## LaTeCl (Pnma, orthorhombic)
r²SCAN+rVV10 results
remark: without LO-TO splitting
highest Γ-point phonon frequency: 204 1/cm

## breithauptite (NiSb) (P63/mmc, hexagonal)
r²SCAN results
r2SCAN square-wire resistivity ρ (w = 8 nm, T = 300 K): 21.8 μΩ-cm

## thiospinel CuIr2S4 (Fd-3m, cubic)
r²SCAN, from the optical spectrum results
Drude plasma frequency: 2.26 eV

## CsSnBr2Cl (Pmc21, orthorhombic)
r²SCAN+rVV10 results
hole effective mass in the heaviest direction: 0.19 m₀
VB1–VB2 splitting at the VBM: 1.74 eV
minimum CB to CB+1 separation ΔE_min around the CBM: 0.29 eV
smallest energy separation to the next band among states near the valence band maximum: 1.61 eV
energy separation between the CBM and the opposite-spin conduction band edge: 0.00 eV
energy separation between the VBM and the opposite-spin valence band edge: 0.00 eV

## TiAs2O7 (C2, monoclinic)
r²SCAN+D4 results
mean atomic volume: 12.6 Å^3/atom
measured: TiAs2O7 (C2/c): volume = 12.46 Å³/atom (298 K, diffraction)

## BiBr3 (C2/m, monoclinic)
DD-RSH-CAM with spin-orbit coupling results
theoretical Eg: 3.32 eV

## YCo3Ge2 (P6/mmm)
PBE results
magnetic moment per atom: 0.00 μB per atom

## CaBeF4 (I41/amd, tetragonal)
r²SCAN+rVV10 results
magnetic moment per atom: 0.00 μB per atom

## KWO2N (C2/c, monoclinic), start: r²SCAN
GW (G0W0@r²SCAN) results
theoretical Eg: 4.98 eV

## KCu6Se6 (Fmmm, orthorhombic), wavelength: 633, thickness: 10
r²SCAN results
a* (+ red, − green): 5
CIE b*: -16
chroma C*: 17
solar absorptivity of a planar surface: 57 %
visible light transmission (VLT) at 10 nm film thickness: 84 %
energy width of the hyperbolic regime: 1.43 eV

## CsYZnTe3 (Cmcm, orthorhombic)
r²SCAN+rVV10 results
magnetic moment per atom: 0.00 μB per atom

## Li2YInO4 (Imm2)
r²SCAN results
magnetic moment per atom: 0.00 μB per atom

## LiRuAl2 (Fm-3m, cubic)
r²SCAN results
lowest of the three principal plasma energies: 6.59 eV
solar absorptivity of a planar surface: 30 %
LSPR quality factor −ε′/ε″ (λ = 633 nm): 0.41
reflectivity at 633 nm: 61 %
visible light transmission (VLT) at 10 nm film thickness: 25 %
ΔR between polarizations at 633 nm: 0 points

## ordered InSe0.5S0.5 (R-3m, rhombohedral)
r²SCAN results
ΔHf: -0.54 eV/atom

## Sr2PbSe3 (I4/mmm)
r²SCAN+rVV10 results
calculated density: 5.73 g/cm³
E_hull (compound itself excluded from the hull): 4 meV atom⁻¹
atomization energy per atom: 4.33 eV/atom

## NaBO2 (P21/c, monoclinic)
r²SCAN results
mean atomic volume: 12.8 Å^3/atom
measured: NaBO2 (R-3c): volume = 11.08 Å³/atom (diffraction)